Calculated properties

We ran r²SCAN on CrWB8 (space group Pmn21) and found that its V/N is 8.0 Å³ per atom.

We ran PET-OMAD-S (machine-learned potential) on PbN3I (space group P21/m) and found that its V/N is 19.8 Å³ per atom.

When CsUF6 (space group R-3) is calculated with revM06, the V/N is 18.1 Å³ per atom. Experiment gives it a volume of 19.58 Å³/atom (diffraction).

We ran r²SCAN+D3(BJ) on Te2Se (space group R3m) (under biaxial strain of -1.2% in the (0001) plane) and found that its V/N is 30.4 Å³ per atom.

We ran EAM (force field) on Fe6CoNi5 (space group P2/m) (under an applied pressure of 9 GPa) and found that its V/N is 10.7 Å³ per atom.

When SnGe5S2Se4 (space group C2/m) is calculated with r²SCAN, the V/N is 23.2 Å³ per atom.

We ran r²SCAN on rock-salt HfN (space group Fm-3m) and found that its V/N is 11.6 Å³ per atom. In the lab, HfN (Fm-3m) shows a volume of 11.53 Å³/atom (diffraction).

When Sc4CoCu2Ga (space group R-3m) (under biaxial strain of -2.4% in the (10-10) plane) is calculated with GGA-PBEsol, the V/N is 16.0 Å³ per atom.